formula  space group  theory  result  lab value
ZnSb2O4  P21/c  HSE06  calculated least direct gap 3.29 eV  -
O4Rh2Sr  Pnma, No. 62  HSE06  calculated least direct gap 2.48 eV  -
ordered In0.2Al0.8N  Cmc2_1, No. 36  HSE06  calculated least direct gap 4.16 eV  In0.2Al0.8N (alloy, P63mc): band gap = 4.44 eV (film, in the basal plane, 300 K, spectroscopic ellipsometry)
BaO (barium monoxide)  P4/nmm, No. 129  HSE06  calculated least direct gap 4.90 eV; calculated band gap with spin-orbit coupling 4.82 eV  BaO (Fm-3m): band gap = 4.2 eV (single crystal); BaO (NaCl type, Fm-3m): smallest direct gap = 3.98 eV (single crystal, 2 K, direct gap at X point)
ordered NaIn0.5Al0.5Sn2  P2_1, No. 4  HSE06  calculated least direct gap 1.02 eV  -
LaNaO6SrZn3  P2_12_12_1, No. 19  HSE06  calculated least direct gap 3.67 eV  -
Li4Ag3Fe2Cr3O16  Cm  r2SCAN+U  calculated least direct gap 0.42 eV  -
MgTe9  C2, No. 5  HSE06  calculated least direct gap 0.95 eV  -